Computed values

Q: What does r2SCAN+rVV10 give for Cd2GeTe4 [I-4]?
A: The atomic volume is 32.8 Å³/atom.

Task: estimate the r²SCAN result for Sc2Pt2Al [C2/c].
Answer: atomic volume 18.3 Å³/atom

Q: What does r2SCAN+rVV10 give for RuIrTe6 [P-1]?
A: The atomic volume is 25.1 Å³/atom.

Q: What does r²SCAN give for TaNi2Pt5 [Pbam]?
A: The atomic volume is 14.4 Å³/atom.

Task: estimate the r2SCAN+rVV10 result for NbIBr3 [Immm].
Answer: atomic volume 31.0 Å³/atom

Task: estimate the r2SCAN+rVV10 result for RbCuAu2S2 [C2/m].
Answer: atomic volume 25.2 Å³/atom

Task: estimate the r²SCAN result for Rb5LaMo4O16 [P2/m].
Answer: atomic volume 18.3 Å³/atom

Task: estimate the r²SCAN result for Ru(Se2O5)(SeO4) [Cc].
Answer: atomic volume 15.1 Å³/atom

Q: What does r²SCAN give for Ti4Ni15Cu [P4/mmm]?
A: The atomic volume is 11.2 Å³/atom.

Q: What does r²SCAN give for V4W3 [I4/mmm]?
A: The atomic volume is 14.3 Å³/atom.

Task: estimate the r2SCAN+U+rVV10 result for NaCrCl4 [C2/c].
Answer: atomic volume 23.6 Å³/atom

Q: What does r²SCAN give for ZrIrBi [F-43m]?
A: The atomic volume is 22.3 Å³/atom.

Task: estimate the r2SCAN+rVV10 result for Rb2NaBi [P6_3/mmc].
Answer: atomic volume 42.5 Å³/atom

Q: What does r²SCAN give for KTlTiF6 [P312]?
A: The atomic volume is 19.1 Å³/atom.

Q: What does r2SCAN+rVV10 give for K2LiGeCl5 [Cmc2_1]?
A: The atomic volume is 26.1 Å³/atom.

Q: What does r²SCAN give for Sr2Cu4Ga3Al [P-4m2]?
A: The atomic volume is 18.8 Å³/atom.

Q: What does r2SCAN+rVV10 give for NbSeCl3 [P2/c]?
A: The atomic volume is 24.8 Å³/atom.
Experiment gives it a volume of 25.03 Å³/atom (293 K, diffraction).

Task: estimate the r²SCAN result for Na5PbO5 [C2/m].
Answer: atomic volume 13.9 Å³/atom

Task: estimate the r²SCAN result for L12 Co3Pt.
Answer: atomic volume 12.2 Å³/atom

Task: estimate the r²SCAN result for NbRhAs2 [Pnma].
Answer: atomic volume 16.3 Å³/atom

Q: What does r²SCAN give for GeNb3Se6 [P63/mcm]?
A: The atomic volume is 22.4 Å³/atom.

Q: What does r2SCAN+rVV10 give for Sr2GeSbAs [P2_1/m]?
A: The atomic volume is 31.5 Å³/atom.

Task: estimate the r²SCAN result for Ag5Sn2 [C2/c].
Answer: atomic volume 19.4 Å³/atom

Q: What does r2SCAN+rVV10 give for CsLaGe2Br8 [P-1]?
A: The atomic volume is 37.1 Å³/atom.